First-principles data

optB88-vdW run on AlO8RbSe2 (space group P-3m1) finished: calculated band gap = 3.09 eV
WC run on MgSe4Zn3 (space group C2/m), on the lattice of MgCd3Se4 finished: calculated smallest direct gap = 0.917 eV
BEEF-vdW run on Hg3Ni6TaV2 (space group Cmmm), on the lattice of TaV2Ni6Zn3 finished: calculated band gap = 0.00 eV
PET-OMat-S (machine-learned potential) run on enstatite (magnesium metasilicate) finished: volume = 10.8 Å³/atom [measured: volume = 10.42 Å³/atom (diffraction)]